| compound | symmetry | system | functional | result | measured |
|---|---|---|---|---|---|
| rocksalt indium monoantimonide | Fm$\bar{3}$m, cubic | - | PBEsol | theoretical density 7.218 g/cm3; mean nearest-neighbour distance 3.008 Å; lattice parameter a 6.016 Å; In-site bond length averaged over the 6 nearest neighbours 3.008 Å | InSb (cubic, F-43m): density 5.775 g/cm³ (300 K) |
| GeSc$_{2}$Se$_{2}$Te$_{2}$ | R3m, rhombohedral | - | rVV10 | theoretical density 5.021 g/cm3; mean nearest-neighbour distance 2.775 Å; lattice parameter a 3.991 Å; c 41.40 Å; Sc-site bond length averaged over the 6 nearest neighbours 2.818 Å | - |
| AgBS2 | R3m | - | PBE | theoretical density 4.533 g/cm3; mean nearest-neighbour distance 2.015 Å; lattice parameter a 3.406 Å; c 20.00 Å; Ag-site bond length averaged over the 4 nearest neighbours 2.532 Å | - |
| PbWS3Se | P3m1 | - | rev-vdW-DF2 | theoretical density 7.175 g/cm3; mean nearest-neighbour distance 2.578 Å; lattice parameter a 3.562 Å; c 11.92 Å; Pb-site bond length averaged over the 6 nearest neighbours 2.645 Å | - |
| HfSn3Se8 | P1 | - | PBEsol | theoretical density 6.613 g/cm3; mean nearest-neighbour distance 2.682 Å; lattice parameter a 6.643 Å; cell length b 6.688 Å; c 6.791 Å; Sn-site bond length averaged over the 7 nearest neighbours 2.895 Å | - |
| TiC$_{2}$O$_{6}$ | C2, monoclinic | - | PBEsol | theoretical density 3.147 g/cm3; mean nearest-neighbour distance 1.421 Å; lattice parameter a 8.703 Å; cell length b 4.090 Å; c 4.979 Å; conventional unit-cell parameter β 90.64 degrees | - |
| spinel ZnFe2O4 | Fd-3m | spins alternating (001) planes | PBEsol | theoretical density 6.041 g/cm3; mean nearest-neighbour distance 1.924 Å | ZnFe2O4 (spinel, Fd-3m): density 5.33 g/cm³ (specific gravity) |
| Co$_{2}$FeAl | Fm$\bar{3}$m, cubic | - | PBEsol | theoretical density 7.496 g/cm3; mean nearest-neighbour distance 2.435 Å; lattice parameter a 5.623 Å; minimum Co–neighbor distance d$_{min}$ 2.435 Å | a = 5.73 Å (polycrystal, X-ray diffraction) |
| NaLiSe | F$\bar{4}$3m, cubic | -2.25% biaxial strain in the (001) plane | PBE | theoretical density 2.728 g/cm3; mean nearest-neighbour distance 2.783 Å; minimum distance from Na to its nearest neighbors 2.783 Å; distance from Na to its farthest first-shell neighbor 2.783 Å; strain component in the direction normal to (001) 1.393 % | - |
| In$_{3}$AlN$_{3}$Sb | Pm, monoclinic | - | PBEsol | theoretical density 6.469 g/cm3; mean nearest-neighbour distance 2.037 Å; lattice parameter a 5.609 Å; cell length b 3.285 Å; c 7.769 Å; conventional unit-cell parameter β 106.3 degrees | - |
| CdBe$_{4}$Se$_{5}$ | I$\bar{4}$m2, tetragonal | - | PBE | theoretical density 4.630 g/cm3; mean nearest-neighbour distance 2.297 Å; lattice parameter a 3.760 Å; c 27.57 Å; Be-site bond length averaged over the 4 nearest neighbours 2.264 Å | - |
| FeSi-type ruthenium monosilicide | P2$_{1}$3, cubic | - | PBE | theoretical density 8.078 g/cm3; mean nearest-neighbour distance 2.393 Å; lattice parameter a 4.736 Å; Ru-site bond length averaged over the 13 nearest neighbours 2.709 Å | density 8.3 g/cm³ (cubic, T^4), a = 4.703 Å (FeSi type) |
| PtCoSi$_{2}$ | P4/mmm, tetragonal | - | PBEsol | theoretical density 10.51 g/cm3; mean nearest-neighbour distance 2.467 Å; lattice parameter a 2.876 Å; c 5.927 Å; Pt-site bond length averaged over the 14 nearest neighbours 2.747 Å | - |
| A15 Mo$_{3}$Os | - | - | PBE | theoretical density 12.81 g/cm3; mean nearest-neighbour distance 2.566 Å; lattice parameter a 4.985 Å; Mo-site bond length averaged over the 14 nearest neighbours 2.897 Å | density 13.1 g/cm³ (approximate), a = 4.968 Å |
| Rb$_{2}$CuBiF$_{6}$ | P4/mmm, tetragonal | - | PBEsol | theoretical density 4.949 g/cm3; mean nearest-neighbour distance 2.349 Å; lattice parameter a 4.454 Å; c 9.427 Å; Rb-site bond length averaged over the 4 nearest neighbours 2.826 Å | - |
| GaAsP$_{2}$S$_{6}$ | P2$_{1}$, monoclinic | - | rev-vdW-DF2 | theoretical density 2.988 g/cm3; mean nearest-neighbour distance 2.142 Å; lattice parameter a 6.305 Å; cell length b 7.314 Å; c 9.621 Å; conventional unit-cell parameter β 91.62 degrees | - |